Within HISS, a neutral Ta-on-Ni antisite in Ta2V3Ni (space group R-3m, No. 166) (calculated in a cell of 24 atoms) is found to have a N(E) within ~0.4 eV of EF of 0.630 states/eV per atom.
Within SCAN, CsH2N (space group P2_1/m, No. 11) (remark: doubtful: it includes the strain energy of another functional's geometry) is found to have a formation enthalpy of -0.43 eV/atom. In the lab, CsH2N (P4/nmm) shows a formation enthalpy of -118.4 kJ/mol (powder, 298.15 K, National Bureau of Standards selected thermochemical value).